Calculated properties

DFT (r2SCAN) predicts that tetragonal K3Te4O12 [P4/mmm] has a net magnetization of 0.00 Bohr magnetons per atom.
AMSET without the carriers' screening of phonons (r²SCAN's bands fitted to HSE06's, with spin-orbit coupling) gives orthorhombic Na3HTe [Pnma] a relative contribution of polar optical phonons to hole scattering in the pure crystal at 900 K of 97 %, a ratio of the maximum p-type power factor along the best axis to the worst-axis power factor at the same carrier concentration (AMSET, 900 K) of 5.5, an AMSET best-axis power factor S²σ at optimal hole doping at 900 K of 2.4 μW/(cm K²), an electrical conductivity σ computed with AMSET for 10¹⁹ cm⁻³ hole doping at 900 K of 0.00 S/cm and a hole mobility at p = 10¹⁹ cm⁻³ and 900 K (AMSET) of 0.0 cm² V⁻¹ s⁻¹.
r²SCAN+D4 predicts that GeS [Cmc21] has an average volume per atom of 26.4 A^3/atom. In experiments on GeS (Pnma), the volume is 20.48 Å³/atom (diffraction).
DFT (r2SCAN) predicts that a (10-17)-oriented surface of rhombohedral Sc2AsTe [R-3m] has a surface energy of 0.83 J m-2.
hybrid DFT (HSE06) predicts that monoclinic silver scandium telluride (AgScTe2) [C2/m] has an average volume per atom of 29.3 A^3/atom.
r²SCAN+rVV10 predicts that rock-salt lead(II) telluride (NSP calculation) has a density ρ of 8.12 g/cm^3 and a cohesive energy Ec of 3.29 eV/atom. Measurements on PbTe (Fm-3m) find a cohesive energy of 465 kJ/mol (heats of formation). Measurements on PbTe (altaite, Fm-3m) find a density of 8.2 g/cm³ (specific gravity).
r²SCAN, for the best-conducting or the mean polarisation gives Mg3ScO4 [Pm-3m] a lowest plasmon excitation energy (polarization-averaged or polarized along the best-conducting direction) of 2.22 eV.
DFT (r2SCAN) predicts that hexagonal LuHg2 intermetallic [P6/mmm] has a density ρ of 14.00 g/cm^3, an energy relative to the most stable decomposition products of 15 meV/atom and a Fermi-level density of states of 0.50 per eV per atom.
DFT (r2SCAN) gives SrP3 [C2/m] a density ρ of 3.36 g/cm^3, an energy relative to the most stable decomposition products of -30 meV/atom and a Fermi-level density of states of 0.01 per eV per atom.
Boltzmann equation in r²SCAN predicts that orthorhombic ScSbTe3 [Fddd] (temperature: 300) has an average lattice thermal conductivity at 300 K from the Boltzmann transport equation with r2SCAN of 1.36 W m-1 K-1, a 300 K lattice thermal conductivity (LTC) in the lowest-κ direction from r2SCAN Boltzmann transport calculations of 1.08 W m-1 K-1, a κL,max/κL,min at 300 K (r2SCAN, BTE) of 1.41, a r2SCAN Boltzmann-equation mean phonon linewidth relative to frequency at 300 K of 2.80 % and a relative coherence contribution to the lattice thermal conductivity at 300 K (BTE, r2SCAN) of 13.02 %.
r²SCAN+rVV10 gives cubic dysprosium monoantimonide (DySb) [Fm-3m] an average volume per atom of 29.3 A^3/atom. As measured, it has a volume of 29.12 Å³/atom (diffraction).
anisotropic Eliashberg theory in r²SCAN gives Pd4S [P-421c] a superconducting transition temperature from anisotropic Eliashberg theory in r2SCAN, including any correction for spin-orbit coupling of 0.1 K.